Simulation summary

We ran SCAN+rVV10 on the Ni3Ge (100) surface (space group I4/mmm) (5.4 Å thick layer) and found that its WF is 4.93 eV.
We ran DFT (PBEsol) on the Ti2Ge (101) surface (space group I4/mcm) (11.7 Å thick layer) and found that its WF is 3.73 eV.
When Cd_Cr in Na3CrH6 (space group R-3) (1/7 substitution) is calculated with DFT (r2SCAN), the ΔE_sub is 3.58 eV.
We ran DFT (r2SCAN) on Cd3Hg2ZnSbSe5 (space group P1) (near pair) and found that its shortest Sb–Sb distance is 2.892 Å.
When the (100) surface of Y3Cu2 (space group Cmmm) (6.6 Å film) is calculated with optB88-vdW, the DOS within ~0.2 eV of E_F is 1.403 states/eV per atom.
We ran DFT (LDA) on a (001) film of MgZrN2 (about 11 Å thick ({11-20} on the underlying hexagonal axes)) and found that its electron affinity (EA) is 2.00 eV.
We ran HSEsol on Ta substituting for Co in Heusler TiCo2Al (space group Fm-3m) (25% Ta) and found that its DOS within ~0.4 eV of E_F is 0.448 states/eV per atom, its spin polarisation near the Fermi level is 2.52 %, its net spin magnetic moment per cell is 4.416 μ_B and its largest atomic spin magnetic moment is 2.061 μ_B.
We ran DFT (PBEsol) on TaTiFe (space group Imma) and found that its DOS within ~0.4 eV of E_F is 0.967 states/eV per atom, its spin polarisation near the Fermi level is 1.12 %, its Voigt–Reuss–Hill shear modulus is 80.88 GPa, its Young's modulus E in the Hill approximation is 213.9 GPa, its largest atomic spin magnetic moment is 0.605 μ_B and its VRH Poisson's ratio is 0.322.
When Se_Te (site 2 of 4) in W3VS4Te4 (space group P3m1) (1/16 substitution) is calculated with DFT (LDA), the DOS within ~0.4 eV of E_F is 0.261 states/eV per atom, the spin polarisation near the Fermi level is -11.30 %, the net spin magnetic moment per cell is 3.396 μ_B and the largest atomic spin magnetic moment is 0.663 μ_B.
When W_As in Cu3AsS4 (space group P-43m) (1/4 substitution) is calculated with PET-MAD-S 1.6 (machine-learned potential), the ΔE_sub is -1.36 eV.
When the Mg5PdCu4 (110) surface (space group P4/mmm) (8.8 Å thick layer) is calculated with DFT (r2SCAN), the nearest-neighbor distance averaged over all atoms is 2.624 Å, the distance between the top and bottom atomic planes of the slab is 7.374 Å and the shortest interatomic contact is 2.570 Å.
When the Cu2AlTeSe2 (100) surface (space group Cmc2_1) (17.7 Å thick layer) is calculated with MVS, the DOS within ~0.2 eV of E_F is 0.645 states/eV per atom.
When Re substituting for Al in AgAlO2 (space group P63/mmc) (1 in 8) is calculated with DFT (PBEsol) (remark: doubtful: the moment doesn't fit the electron count, so bands are partly filled on this k-mesh), the computed maximum gap around the Fermi energy is 0.653 eV and the computed E_LUMO − E_HOMO is 0.000 eV. Experimentally, undoped AgAlO2 (Pna21) has a band gap of 2.83 eV.
We ran hybrid DFT (HSE06) on Mg11YCu (space group C2/m) and found that its E_form is -0.04 eV atom⁻¹.
When Zn_Ag⁰ (11-fold site) in Ag6ZnSn2 (space group Immm) (supercell size: 27 atoms) is calculated with HSE03, the DOS within ~0.4 eV of E_F is 0.277 states/eV per atom.
We ran r2SCAN+rVV10 on Hg_In (4-fold site) in ordered In1.5Al0.5Se3 (space group Cm) (1/12 substitution) and found that its largest atomic spin magnetic moment is 0.152 μ_B.